Calculated properties

Hf5ScRu4Ga2 (I4/mmm) was studied in OFR2, where its formation energy equals -0.65 eV/atom.
InGaB4N6 (Cm) was studied in PET-OMat-S (machine-learned potential), where its formation energy equals -0.59 eV/atom.
Within MS2, rhombohedral potassium rhodium sulfide (KRhS₂) (R-3m, rhombohedral) (remark: doubtful: it includes the strain energy of another functional's geometry) is found to have a formation energy of -0.56 eV/atom.
Sb4SSe5 (C2/m) was studied in vdW-DF (remark: doubtful: it includes the strain energy of another functional's geometry), where its formation energy equals -0.17 eV/atom.
Measurements on Cu3SbSe4 (I-42m) find a formation enthalpy of -178 kJ/mol (at 298 K, by electromotive force measurements). tetragonal Cu₃SbSe₄ (I-42m, tetragonal) was studied in r2SCAN+SOC (remark: doubtful: it includes the strain energy of another functional's geometry), where its formation energy equals -0.23 eV/atom.
Within DFT-r2SCAN, CaCuN (P42/mmc) is found to have a formation energy of -0.67 eV/atom.
Within N12, orthorhombic intermetallic SrZnInGa₂ (Imm2, orthorhombic) is found to have a formation energy of -0.31 eV/atom.
Within r2SCAN+rVV10, CdZn3Se4 (R3m) (remark: doubtful: it includes the strain energy of another functional's geometry) is found to have a formation energy of -0.77 eV/atom.
rhombohedral Ge₅SSe₂Te₂ (R-3m, rhombohedral) was studied in DFT (LDA) (remark: doubtful: it includes the strain energy of another functional's geometry), where its formation energy equals -0.18 eV/atom.
orthorhombic intermetallic LaAg₃In₂ (Cmmm, orthorhombic) was studied in DFT-r2SCAN, where its formation energy equals -0.34 eV/atom.
Within rVV10, rhombohedral intermetallic La₂IrNi (R3m, rhombohedral) is found to have a formation energy of -0.43 eV/atom.
rhombohedral PbHg₃S₂Te₂ (R3m, rhombohedral) was studied in PET-MAD-S 1.6 (machine-learned potential), where its formation energy equals -0.20 eV/atom.
Within BEEF-vdW, tetragonal lithium silver gallium sulfide (LiAgGa₂S₄) (I-42m, tetragonal) is found to have a formation energy of -0.82 eV/atom.
Within DFT-HSE06, hexagonal intermetallic YAgZn (P-6m2, hexagonal) (remark: doubtful: it includes the strain energy of another functional's geometry) is found to have a formation energy of -0.34 eV/atom.
Within DFT-r2SCAN, hexagonal intermetallic BaSrGa₄ (P6/mmm, hexagonal) is found to have a formation energy of -0.59 eV/atom.
Within PET-OMAD-S (machine-learned potential), monoclinic Rb₂LaBiTe₃S (Pm, monoclinic) is found to have a formation energy of -1.04 eV/atom.